Calculated properties

Zr2Pt2GeSn in R3m by SevenNet-0 (machine-learned potential) → elastic constant C44 18.78 GPa, VRH Poisson's ratio 0.422, longitudinal sound speed in the polycrystalline material 3.873 km/s, v_t (polycrystal) 1.421 km/s, θ_D from elastic constants 173.8 K
Li2InRhO4 in P2/m by SevenNet-0 (machine-learned potential) → mean atomic volume 10.6 Å³ per atom
NbO-type tungsten mononitride by optPBE-vdW → mean atomic volume 11.8 Å³ per atom; vs experimental value: WN (P-6m2): volume 10.23 Å³/atom (diffraction)
aluminum oxide in P63/mmc, under 4 GPa by rSCAN → mean atomic volume 8.8 Å³ per atom; vs experimental value: Al2O3 (R-3c) at ambient pressure: volume 8.49 Å³/atom (298 K, diffraction)
TiPt3 in I4/mmm, with the lattice vectors of TiAl3 by revTPSS → density of states N(E) averaged over approximately E_F ± 0.2 eV 0.625 states/eV per atom, Fermi-surface average of v_F 3.525 10⁵ m/s
PtAl in C2/m by DFT (LDA) (remark: doubtful: it includes the strain energy of another functional's geometry) → ΔH_f -1.03 eV atom⁻¹; vs experimental value: PtAl (P213): formation enthalpy -199.9 kJ/mol (quoted from the de Boer and Pretorius compilations)
barium orthosilicate in I4/mmm by SOGGA11-X → calculated band-gap energy 6.57 eV
La3AuAl3Si2 in P-62m by DFT (LDA) → ΔH_f -0.66 eV atom⁻¹